First-principles data

Task: estimate the PET-OMAD-S (machine-learned potential) result for rock-salt scandium monophosphide.
Answer: vL (polycrystal) 7.162 km s⁻¹, S-wave velocity of the polycrystalline material 4.150 km s⁻¹ and Debye temperature ΘD from the average sound velocity 522.7 K

Q: What does PET-OMAD-S (machine-learned potential) give for cubic calcium difluoride (at 4 gigapascals)?
A: The vL (polycrystal) is 7.159 km s⁻¹, the S-wave velocity of the polycrystalline material is 3.822 km s⁻¹ and the Debye temperature ΘD from the average sound velocity is 544.7 K.
When CaF2 (Fm-3m) at ambient pressure is measured, the longitudinal speed of sound is 6800 m/s and the Debye temperature is 474 K (representative value). When CaF2 (fluorite, Fm-3m) at ambient pressure is measured, the transverse speed of sound is 3.62 km/s (isotropic polycrystalline average).

Q: What does PET-OMAD-S (machine-learned potential) give for B2 CaTl?
A: The vL (polycrystal) is 2.771 km s⁻¹, the S-wave velocity of the polycrystalline material is 1.474 km s⁻¹ and the Debye temperature ΘD from the average sound velocity is 161.5 K.

Task: estimate the PET-OMAD-S (machine-learned potential) result for A15 W3Si (Pm-3n).
Answer: vL (polycrystal) 5.200 km s⁻¹, S-wave velocity of the polycrystalline material 2.806 km s⁻¹ and Debye temperature ΘD from the average sound velocity 380.4 K

Task: estimate the PBEsol result for Hf3N4Zr (Pm-3m, no. 221).
Answer: vL (polycrystal) 6.413 km s⁻¹, S-wave velocity of the polycrystalline material 3.671 km s⁻¹ and Debye temperature ΘD from the average sound velocity 538.4 K

Task: estimate the PET-OMAD-S (machine-learned potential) result for cubic zinc monosulfide.
Answer: vL (polycrystal) 5.346 km s⁻¹, S-wave velocity of the polycrystalline material 2.820 km s⁻¹ and Debye temperature ΘD from the average sound velocity 350.3 K
Experiment gives it a longitudinal speed of sound of 5.4 km/s (from the elastic moduli and density), a transverse speed of sound of 2.776 km/s (295 K, Voigt-Reuss-Hill average of measured elastic constants) and a Debye temperature of 310 K (sphalerite).

Q: What does PBEsol give for c-boron nitride?
A: The vL (polycrystal) is 16.04 km s⁻¹, the S-wave velocity of the polycrystalline material is 10.52 km s⁻¹ and the Debye temperature ΘD from the average sound velocity is 1901 K.
In the lab, it shows a longitudinal speed of sound of 16420 m/s, or 16.42 km/s (zinc blende, average calculated from measured elastic moduli), a transverse speed of sound of 10780 m/s, or 10.78 km/s (zinc blende, average calculated from measured elastic moduli) and a Debye temperature of 1730 K (cubic, zinc blende).

Task: estimate the LDA result for antifluorite dilithium oxide.
Answer: vL (polycrystal) 9.582 km s⁻¹, S-wave velocity of the polycrystalline material 6.036 km s⁻¹ and Debye temperature ΘD from the average sound velocity 1006 K

Task: estimate the PET-OMAD-S (machine-learned potential) result for Be5Pt (F-43m, no. 216).
Answer: vL (polycrystal) 6.856 km s⁻¹, S-wave velocity of the polycrystalline material 4.342 km s⁻¹ and Debye temperature ΘD from the average sound velocity 690.1 K

Task: estimate the PBEsol result for VFe2Al (Fm-3m).
Answer: vL (polycrystal) 7.880 km s⁻¹, S-wave velocity of the polycrystalline material 4.580 km s⁻¹ and Debye temperature ΘD from the average sound velocity 676.0 K

Task: estimate the PET-OMAD-S (machine-learned potential) result for L12 Pt3Sn (Pm-3m) (at 6 GPa).
Answer: vL (polycrystal) 4.156 km s⁻¹, S-wave velocity of the polycrystalline material 1.937 km s⁻¹ and Debye temperature ΘD from the average sound velocity 259.9 K

Task: estimate the PBEsol result for gray tin (elemental tin) ((001) plane strained biaxially by +4.5%).
Answer: vL (polycrystal) 3.360 km s⁻¹, S-wave velocity of the polycrystalline material 1.926 km s⁻¹ and Debye temperature ΘD from the average sound velocity 192.7 K
In experiments on unstrained Sn (I41/amd), the longitudinal speed of sound is 3.32 km/s (298 K) and the transverse speed of sound is 1.61 km/s. In experiments on unstrained Sn (gray, Fd-3m), the Debye temperature is 210 K.